Calculated properties

- Ta2NbMoC3 (Pm): PBEsol average distance from Nb to its 3 nearest neighbors 2.164 Å, average distance from Mo to its 3 nearest neighbors 2.130 Å
- θ-TaN (P-6m2), neutral H in an interstitial position (H_i), 36-atom supercell: r2SCAN mean density of states in a window of roughly ±0.4 eV centred on EF 0.065 states/eV per atom
- InP, (10-10)-oriented slab, roughly 10 Å in thickness, outermost P sites occupied by As: LDA (remark: doubtful) mean density of states in a window of roughly ±0.2 eV centred on EF 0.441 states/eV per atom
- Cd2HgSeTe2(11-20) slab (P3m1), film thickness 4.5 Å: LDA ionization energy 5.52 eV
- stishovite (SiO2), (110) face, film thickness 8.8 Å: PBE ionization energy 7.65 eV [measured: SiO2 (amorphous): ionisation energy = 9.4 eV]
- Y2ScGaN4(11-20) slab (R3m), film thickness 4.9 Å: r2SCAN conduction band minimum below the vacuum level 2.27 eV
- zinc-blende InN: AM05 volume 15.9 Å³/atom [measured: InN (P63mc): volume = 15.39 Å³/atom (diffraction)]
- PdSeS (Pca21), (100) surface, 11.6 Å film: r2SCAN (remark: doubtful: it includes the strain energy of another functional's geometry) specific surface energy 0.64 J/m2
- ZnS(001) slab (P42/mnm), film thickness 11.4 Å: r2SCAN calculated lowest direct bandgap 2.964 eV [measured: bulk ZnS (sphalerite, F-43m): band gap = 3.6 eV (at Γ)]
- AgNiIn (I4mm), (100) surface, 4.7 Å film: LDA vacuum work function 4.31 eV
- PbSnI4 (P2/m), ultrathin sheet, thickness of 3 layers: HSE06@PBE (remark: doubtful: the step to a band edge, which was taken from another method's bands, may not hold here) calculated electronic band gap 2.65 eV
- LaSO (Cmce): PBEsol unit-cell edge length a 13.16 Å, length of lattice vector b 5.873 Å, length of lattice vector c 5.869 Å [measured: a = 13.215, b = 5.943, c = 5.938 Å (diffraction, on the paper's own axes)]
- WSn2(0001) slab (P6222), film thickness 7.5 Å: HSEsol calculated electronic band gap 0.00 eV
- W2MoN3 (P-6m2): PBEsol unit-cell edge length a 2.848 Å, length of lattice vector c 8.595 Å
- GaS (R-3m), ultrathin sheet, layer number N = 1: PBEsol+D3 calculated electronic band gap 2.45 eV [measured: GaS (3-layer polytype, R-3m): band gap = 2.55 eV (film, room-temperature photoluminescence)]
- Li3TlTe3 (Pm-3m): MACE-MPA-0 (machine-learned potential) K0 29 GPa
- WC-type NbN (P-6m2), Bi dopant on a Nb site (Bi_Nb), 1 in every 18 substituted: PBEsol (remark: doubtful: the average over energy may be far from the value at the Fermi level itself, and can even change the other way) mean density of states in a window of roughly ±0.4 eV centred on EF 0.143 states/eV per atom
- MnGaGe (P4/nmm), Ti dopant on a Mn site (Ti_Mn), Ti doping level: 12.5%: PBE unit-cell edge length a 3.959 Å, length of lattice vector c 5.980 Å, ⟨d⟩ from the doped site to its 12 NNs 2.719 Å, ΔV_atom/V_atom 2.569 %
- PtS2 (P-3m1), Cl dopant on a S site (Cl_S), 1-in-18 doping, with -0.8% equibiaxial strain parallel to (0001): PBE+D3(BJ) unit-cell edge length a 3.555 Å, length of lattice vector c 4.896 Å, ⟨d⟩ from the doped site to its 3 NNs 2.558 Å, ΔV_atom/V_atom 1.408 %
- CsAg2I3 (Cmcm), neutral interstitial Cs (Cs_i), 24-atom supercell: PBEsol displacement d_max of the most displaced host atom 2.359 Å
- AgBiS2(11-20) slab (R-3m), film thickness 6.0 Å: PBEsol vacuum work function 4.55 eV
- SnGe7Si4 (P3m1), As dopant on a Si site (As_Si) (site 4 of 4), 1 in every 12 substituted: PBEsol calculated energy of the lowest unoccupied state relative to the highest occupied state 0.000 eV
- Al5InTe3Se3, sheet: PBEsol (remark: doubtful) conduction band minimum below the vacuum level 3.65 eV
- HfTiCO (R3m), Zr dopant on a Ti site (Zr_Ti), 1 in every 7 substituted: MACE-MPA-0 (machine-learned potential) substitution energy E_sub 0.09 eV
- Al(110) slab, film thickness 9.9 Å: LDA calculated electronic band gap 0.00 eV [measured: bulk Al (Fm-3m): band gap = 0 eV (a metal, no gap)]
- rock-salt LiI(110) slab, film thickness 4.3 Å: PBEsol+D3 ionization energy 5.67 eV [measured: LiI (Fm-3m): ionisation energy = 7.3 eV (photoemission threshold)]
- tiemannite (HgSe): PBEsol volume 28.9 Å³/atom [measured: volume = 28.07 Å³/atom (diffraction)]
- ThGaSi (I-4m2): r2SCAN unit-cell edge length a 4.230 Å, length of lattice vector c 14.35 Å
- Bi2Sb2SeTe5 (Pm), ultrathin sheet, thickness of 2 layers: PBE+D3(BJ) effective mass of electrons 0.09 mₑ
- MoTa2VO8 (Cm): r2SCAN net spin moment 0.25 μB per atom
- zinc-blende AlP (F-43m), neutral Al vacancy (V_Al), 54-atom supercell: PBE0 (remark: doubtful: the step to a band edge, which was taken from another method's bands, may not hold here) calculated maximum gap around the Fermi energy 1.781 eV, calculated energy of the lowest unoccupied state relative to the highest occupied state 1.781 eV [measured: undoped AlP (zincblende, F-43m): band gap = 2.42 eV (300 K, indirect)]
- CuPt-ordered GaAlAs2(11-20) slab, film thickness 8.1 Å: PET-OMat-S (machine-learned potential) specific surface energy 0.63 J/m2